compound	space group	system	measured	method	remark	result
monoclinic K₃AsP₂	C2/c	-	-	DD-RSH-CAM	-	calculated E_g^dir 1.581 eV
trigonal NbW₃S₃Se₅	P3m1	at 1 GPa	-	GFN1-xTB (tight binding)	-	DOS within ~0.4 eV of E_F 0.354 states/eV per atom
cubic AgTlVF₆	F-43m	-	-	r2SCAN meta-GGA	-	lattice constant a 8.510 Å; density ρ 5.143 g/cm3; average nearest-neighbor distance 2.046 Å
orthorhombic Pb₂ZnS₂Se	Cmc2₁	on the lattice of Cd2ZnS2Se	-	r2SCAN meta-GGA	-	calculated VBM–CBM gap 1.10 eV
orthorhombic MgLi₅Mn₃Ni₃	Imm2	-	-	HSE06 hybrid DFT	-	DOS within ~0.4 eV of E_F 0.351 states/eV per atom; spin polarization near the Fermi level -28.30 %; maximum spin magnetic moment on a single atom 4.460 μ_B
Au4In3Sn3Sb2	R3m	-0.5% biaxial strain in the (0001) plane	-	r2SCAN meta-GGA	-	atomic volume 25.0 Å³ per atom
Hf3Cr5	Cmmm	-	-	PET-OMat-S (machine-learned potential)	-	B_0 109 GPa
rhombohedral NaScPb₂O₆	R3	-	-	vdW-DF-C09	-	effective mass of electrons 0.41 mₑ
tetragonal Sc₄LiAg₃	P4/mmm	-	-	PET-OMAD-S (machine-learned potential)	-	E_f -0.18 eV/atom
orthorhombic Pd₃ZnO₆	Cmmm	-1.5% uniaxial strain along [010]	-	HSE06 hybrid DFT	-	lattice constant a 7.128 Å; lattice constant b 9.737 Å; cell length c 3.104 Å; density ρ 7.410 g/cm3; average nearest-neighbor distance 1.983 Å; shortest O–neighbor distance in the first coordination shell 1.939 Å
monoclinic Ge₆Se₅Te	C2/m	+3% uniaxial strain along [100], other dimensions held	-	GW (G0W0@r²SCAN)	doubtful: the gap is so narrow that the bands may be crossed or inverted	calculated VBM–CBM gap 0.09 eV
monoclinic Li₂Pb₂Se₃	C2/m	-	-	DFT (PBEsol)	doubtful	lattice constant a 13.16 Å
orthorhombic tin	Cmcm	+3% biaxial strain in the (001) plane	unstrained Sn (I41/amd): volume 27.06 Å³/atom (298 K, diffraction)	GFN1-xTB (tight binding)	-	atomic volume 38.1 Å³ per atom
rhombohedral ordered In₀.₆Al₀.₄P₀.₆As₀.₄	R3m	-	-	r2SCAN meta-GGA	-	atomic volume 24.6 Å³ per atom
monoclinic C₁₀H₈N₆	P2₁/c	+1.12% shear strain between [100] and [010]	-	rVV10	-	calculated E_g^dir 3.105 eV
monoclinic HfPtSe₄	C2/m	-	-	HSE06+D3(BJ)	-	calculated E_g^dir 1.213 eV
hexagonal Zr₆GeSb₂	P-62c	-	-	PET-MAD-S 1.6 (machine-learned potential)	-	B_0 116 GPa
hexagonal ordered Lu₂In₀.₅Ga₀.₅N	P-6m2	on the lattice of Y4InGaN2	-	PET-OMat-S (machine-learned potential)	-	Voigt–Reuss–Hill shear modulus 49.34 GPa; Hill-averaged Young's modulus 116.6 GPa; C11 136.2 GPa; C12 34.35 GPa; C13 23.58 GPa; C33 116.5 GPa
monoclinic Cd₃Sn₃Se₅Te	C2/m	-	-	DFT (PBEsol)	-	E_f -0.42 eV/atom
tetragonal Ag₂CuNTe₄	P-42₁m	-	-	HSEsol	-	DOS within ~0.4 eV of E_F 0.268 states/eV per atom
trigonal Hg₃Zn₃Se₄Te₂	P3m1	-3% uniaxial strain along [0001]	-	DFT (PBEsol)	-	calculated VBM–CBM gap 0.00 eV
monoclinic ordered Sr₀.₅Ca₀.₅Sn₂	P2/m	-	-	BEEF-vdW	-	atomic volume 33.3 Å³ per atom
Cu7Ag	Fm-3m	-	-	r2SCAN meta-GGA	-	E_f 0.07 eV/atom
monoclinic Pd₇Li₃	C2/m	-	-	DFT (PBEsol)	-	mean distance between the palladium site and the 12 closest atoms 2.695 Å
LuGa2Al4P7	Imm2	at 0.5 GPa	-	DFT (PBEsol)	-	effective mass of electrons 2.11 mₑ
tetragonal HfPdAg	I4mm	-1% uniaxial strain along [110]	-	optPBE-vdW	-	atomic volume 17.9 Å³ per atom
trigonal Pt₂Pb₃	P-3m1	on the lattice of Pt2In3	-	DFT-LDA	-	DOS within ~0.2 eV of E_F 0.421 states/eV per atom
triclinic C₁₄H₄S₁₂	P-1	-	-	r²SCAN+D3(BJ)-ATM	-	calculated VBM–CBM gap 1.23 eV
tetragonal Pt₅Ni₂	I4/mmm	+1.5% uniaxial strain along [110], other dimensions held	-	DFT (PBEsol)	-	total magnetic moment per atom 0.23 μB/atom
rhombohedral SrPtGe₂	R-3m	-	-	HSE06 hybrid DFT	-	calculated VBM–CBM gap 0.00 eV
tetragonal NaCu₂VS₄	P-42m	+1.2% uniaxial strain along [110]	-	HSE06 hybrid DFT	doubtful	harmonic mean of the directional hole effective masses 0.765 mₑ
B5AlN4P2	R3	+1% biaxial strain in the (0001) plane	-	DFT (PBEsol)	-	calculated E_g^dir 2.432 eV